DFT results

1. TiNbAl2 (P4/mmm, tetragonal): r²SCAN+rVV10 formation enthalpy -0.4 eV atom⁻¹
2. β-Si3N4: PBE (remark: doubtful: it includes the strain energy of another functional's geometry) formation enthalpy -1.2 eV atom⁻¹ [lab value: formation enthalpy = -828 kJ/mol (powder, 298.15 K, fluorine combustion calorimetry)]
3. SnGeO2 (Imma): LDA (remark: doubtful: it includes the strain energy of another functional's geometry) formation enthalpy -1.4 eV atom⁻¹
4. TaW3Se5Te3 (Pm, monoclinic): LDA (remark: doubtful: it includes the strain energy of another functional's geometry) formation enthalpy -0.4 eV atom⁻¹
5. Zr3N (P6_322, hexagonal): PBE formation enthalpy -0.9 eV atom⁻¹
6. CsRbGe2Cl6 (Pm, monoclinic): LDA formation enthalpy -1.5 eV atom⁻¹
7. ordered Si0.5Ge0.5 (P6_3/mmc, hexagonal): LDA formation enthalpy 0.3 eV atom⁻¹
8. Al2InGa3N3As3 (P31m, trigonal): r²SCAN formation enthalpy -0.4 eV atom⁻¹
9. WB2 (R-3m, rhombohedral): revPBE (remark: doubtful: it includes the strain energy of another functional's geometry) formation enthalpy -0.3 eV atom⁻¹
10. layered Cs3Sb2I9: PBE formation enthalpy -1.0 eV atom⁻¹
11. CdZn3S2Te2 (Amm2, orthorhombic), Imm2 order: PBE (remark: doubtful: it includes the strain energy of another functional's geometry) formation enthalpy -0.5 eV atom⁻¹
12. Sn2ZrTiO6 (P4mm): SevenNet-0 (machine-learned potential) formation enthalpy -2.4 eV atom⁻¹
13. CoPtNi2Si4 (Pm): PW91 formation enthalpy -0.5 eV atom⁻¹
14. delafossite CuScO2 (R-3m, rhombohedral): PBEsol formation enthalpy -2.4 eV atom⁻¹
15. lautite (CuAsS) (Pnma): MACE-MPA-0 (machine-learned potential) formation enthalpy -0.2 eV atom⁻¹ [lab value: formation enthalpy = -64.3 kJ/mol (at 298 K, by electromotive force measurements)]
16. Hg3Bi2 (P-3m1, trigonal): PET-OMAD-S (machine-learned potential) (remark: doubtful: it relaxed to a cell whose proportions differ from the given one's by over 8%) formation enthalpy 0.0 eV atom⁻¹
17. BaB2ZrO6 (R-3, rhombohedral): LDA (remark: doubtful: it includes the strain energy of another functional's geometry) formation enthalpy -3.2 eV atom⁻¹
18. half-Heusler TiNiSi: PBEsol formation enthalpy -0.8 eV atom⁻¹
19. CuCd4As3 (P-6m2, hexagonal): PBE+D3(BJ) (remark: doubtful: it includes the strain energy of another functional's geometry) formation enthalpy 0.1 eV atom⁻¹
20. RuPdNiSi6 (Imm2): r²SCAN+rVV10 (remark: doubtful: it includes the strain energy of another functional's geometry) formation enthalpy -0.3 eV atom⁻¹
21. Ga6P5As (P-4m2, tetragonal): PBEsol formation enthalpy -0.4 eV atom⁻¹
22. Ta5C6 (P6_3/mcm, hexagonal): PET-OMAD-S (machine-learned potential) formation enthalpy -0.2 eV atom⁻¹
23. ScSn2BiO6 (P4/mmm, tetragonal): RPBE formation enthalpy -1.3 eV atom⁻¹
24. InFeO3 (R-3c, rhombohedral): RPBE (remark: doubtful: it includes the strain energy of another functional's geometry) formation enthalpy -1.1 eV atom⁻¹